DFT results

formula	space group	method	remark	atomic volume [A^3/atom]	measured
Cs2ThI6 (cesium thorium iodide)	Fm-3m	DFT-HSE06	-	51	-
BiPS	Pnma	DFT-PBEsol	-	22	-
LaZnGa3	P21/m	DFT-r2SCAN	-	20	-
La3GeS2	Immm	DFT-r2SCAN	-	27	-
intermetallic Sn2HgBi2	P4/mbm	r²SCAN+SOC	-	31	-
intermetallic MnFe3Pt2Al6	I4mm	DFT-r2SCAN	doubtful: it relaxed to a cell whose proportions differ from the given one's by over 8%	13	-
silver gallium telluride	P-4m2	N12	-	30	AgGaTe2 (I-42d): volume 29.51 Å³/atom (diffraction)
intermetallic Nb2V3W3	Cmmm	MACE-MPA-0 (machine-learned potential)	-	16	-
Lu4NO3	Pm-3m	DFT-PBEsol	-	13	-
intermetallic Nb2MnRu3	P4/mmm	DFT-PBEsol	-	15	-
BGaIn2P4	Pmm2	DFT-PBEsol	-	20	-
Mg2MnPd3	P-3m1	DFT-PBEsol	not the ground state	15	-
orthorhombic calcium metaplumbate	-	MACE-MPA-0 (machine-learned potential)	-	14	-
intermetallic TaW4Ir5	P4/mmm	r²SCAN+rVV10	-	15	-
FeIr4Rh3	C2/m	PET-OMat-S (machine-learned potential)	-	14	-
Cu5NiSe8 (copper nickel selenide)	F-43m	DFT-r2SCAN	-	19	-
HfZr2SnO8	P-42m	DFT-r2SCAN	-	11	-
Zr6CuGe2 (zirconium copper germanide)	P-62m	DFT-r2SCAN	-	20	-
Fr2HgF2Cl2	I4/mmm	PET-MAD-S 1.6 (machine-learned potential)	-	28	-
VW2Si6 (vanadium tungsten silicide)	I4/mmm	r²SCAN+SOC	-	13	-
fluorite-type mercury(II) fluoride	-	DFT-PBEsol	-	14	volume 14.17 Å³/atom (diffraction)
Y4RhNi	C2/c	r²SCAN+rVV10	-	25	-
intermetallic TaNbNi4Cu2	Pmm2	DFT-r2SCAN	-	12	-
zircon-type holmium orthoarsenate	-	SevenNet-l3i5 (machine-learned potential)	-	13	-
intermetallic Sr2Ag3In6	P-62m	PET-MAD-S 1.6 (machine-learned potential)	-	26	-
intermetallic VMnCo2	Fm-3m	DFT-PBEsol	-	11	-
Ca6MoWO12	R-3	DFT-HSE06	-	14	-
Ti5Se4 (titanium selenide)	I4/m	DFT-PBEsol	-	18	-
Ge4SiSn	Cm	DFT-PBEsol	-	24	-
In2S4Te	I4/m	PET-OMat-S (machine-learned potential)	-	28	-
intermetallic PtAuAgZn	P4mm	DFT-r2SCAN	-	16	-
beta-magnesium silicide	-	DFT-PBEsol	-	21	volume 21.34 Å³/atom (diffraction)